HSE06+D3(BJ) gives NbSe₂ (space group P6₃mc) (+1% strain applied along the [112̄0] axis) a density of states within about 0.4 eV of the Fermi energy of 0.603 states/eV per atom.

PBEsol gives CoZrSi (space group Pnma) (ε_biax = +3% in the (100) plane) a density of states within about 0.4 eV of the Fermi energy of 0.758 states/eV per atom, an E(ε) − E(0) of 27.72 meV/atom and a mean in-plane stress (negative in compression) of 9.776 GPa.

vdW-DF-cx gives NiY₂Ge₃ (space group P6/mmm) (ε_biax = +3% in the (112̄0) plane) a density of states within about 0.4 eV of the Fermi energy of 0.406 states/eV per atom.

PBEsol predicts that Ag₂Au₃Co₃ (space group Pm) (at the lattice parameters of Co₃Au₃In₂) has a density of states within about 0.4 eV of the Fermi energy of 1.177 states/eV per atom and a maximum atom-resolved spin moment of 1.893 μB.

r2SCAN gives Pb₂SnFeO₆ (space group R3̄) (R3̄ site ordering, fraction of unlike pairs = 100%) a density of states within about 0.4 eV of the Fermi energy of 0.213 states/eV per atom, a DOS spin polarization near EF of 98.80 % and a maximum atom-resolved spin moment of 3.462 μB.

r2SCAN gives PtZnAg₈La₁₀ (space group I4/mmm) a density of states within about 0.4 eV of the Fermi energy of 0.919 states/eV per atom.

BLYP predicts that U₃As₄ (space group I4̄3d) has a density of states within about 0.4 eV of the Fermi energy of 1.840 states/eV per atom, a DOS spin polarization near EF of 79.75 % and a maximum atom-resolved spin moment of 1.931 μB. When it is measured, the ordered moment is 1.82 μB (for U, neutron diffraction).

OFR2 predicts that Ni₃TiGe₂ (space group P6₃/mmc) has a density of states within about 0.4 eV of the Fermi energy of 0.711 states/eV per atom.

TM gives Zr4Co7Ge6 (space group Im-3m) a density of states within about 0.4 eV of the Fermi energy of 0.560 states/eV per atom.

r2SCAN predicts that PdCoPt₆Fe₈ (space group P1̄) (at a pressure of 15 GPa) has a density of states within about 0.4 eV of the Fermi energy of 0.502 states/eV per atom, a DOS spin polarization near EF of -51.54 % and a maximum atom-resolved spin moment of 3.254 μB.

r2SCAN gives ZnAg₂FeO₄ (space group P2/m) (parallel magnetic moments) a density of states within about 0.4 eV of the Fermi energy of 0.241 states/eV per atom, a DOS spin polarization near EF of 53.59 % and a maximum atom-resolved spin moment of 3.501 μB.

r2SCAN predicts that Pd₃Al (space group Pm3̄m) (at the lattice parameters of CrPd₃) has a density of states within about 0.4 eV of the Fermi energy of 0.677 states/eV per atom.

rSCAN gives NiPd₂Ti₅Si₈ (space group Pm) (ε_biax = +2% in the (001) plane) a density of states within about 0.4 eV of the Fermi energy of 0.445 states/eV per atom.

r2SCAN gives Al3SbAs2 (space group P-3m1) (P3m1 order with 17% unlike pairs) a density of states within about 0.4 eV of the Fermi energy of 0.281 states/eV per atom and a ΔE relative to the P3̄m1 ordered structure (33% unlike pairs) of 5.498 meV/atom.

HSEsol predicts that GaCo₆Fe₅ (space group Cmmm) has a density of states within about 0.4 eV of the Fermi energy of 0.145 states/eV per atom, a DOS spin polarization near EF of 69.44 % and a maximum atom-resolved spin moment of 3.240 μB.

PBEsol predicts that TaSn₂MnO₈ (space group Imm2) (remark: doubtful: the cell isn't fully relaxed) has a density of states within about 0.4 eV of the Fermi energy of 0.153 states/eV per atom, a DOS spin polarization near EF of 72.08 %, a highest zone-center phonon frequency of the computed cell of 793.9 cm^-1, a maximum atom-resolved spin moment of 3.494 μB and a total-energy difference E − E(ordered Cmmm) of -7.184 meV/atom.

PBEsol predicts that In7AlSb8 (space group Pmm2) (-4.5% uniaxial strain along [001], other dimensions held) (remark: doubtful: a control may not isolate what it is meant to, or may not be quite as described) has a density of states within about 0.4 eV of the Fermi energy of 0.417 states/eV per atom, an E(ε) − E(0) of 15.50 meV/atom and a uniaxial stress (+ tensile, − compressive) of -6.401 GPa.

HISS predicts that C14 Cr₂Ti (space group P6₃/mmc) (ε_biax = -2% in the (0001) plane) has a density of states within about 0.4 eV of the Fermi energy of 0.412 states/eV per atom, an E(ε) − E(0) of 11.95 meV/atom and a mean in-plane stress (negative in compression) of -7.393 GPa.

sX-LDA gives Zr4S2Se5Te (space group P3m1) a density of states within about 0.4 eV of the Fermi energy of 0.172 states/eV per atom.

PBEsol predicts that Sn₂Si₄C₃Ge₃ (space group Pmm2) (ε_biax = +2% in the (010) plane) has a density of states within about 0.4 eV of the Fermi energy of 0.059 states/eV per atom, an E(ε) − E(0) of 7.726 meV/atom and a mean in-plane stress (negative in compression) of 3.572 GPa.

rev-vdW-DF2 predicts that V₂ZrHfS₄Se₄ (space group C2/m) has a density of states within about 0.4 eV of the Fermi energy of 0.459 states/eV per atom, a DOS spin polarization near EF of 61.35 % and a maximum atom-resolved spin moment of 1.168 μB.

HSE06 predicts that AgMnTiS4 (space group Imma) has a density of states within about 0.4 eV of the Fermi energy of 0.215 states/eV per atom and a maximum atom-resolved spin moment of 3.826 μB.

rVV10 predicts that Hf2TaWS8 (space group P3m1) has a density of states within about 0.4 eV of the Fermi energy of 0.336 states/eV per atom, a Hill shear modulus of 29.02 GPa, a Young's modulus (Voigt–Reuss–Hill average) of 71.36 GPa, an elastic stiffness c11 of 144.8 GPa, an elastic stiffness c12 of 29.91 GPa and an elastic stiffness c13 of 13.23 GPa.

SCAN+rVV10 gives ZnMn₈Nb₃ (space group P3m1) (remark: doubtful: the average over energy may be far from the value at the Fermi level itself, and can even change the other way) a density of states within about 0.4 eV of the Fermi energy of 1.068 states/eV per atom.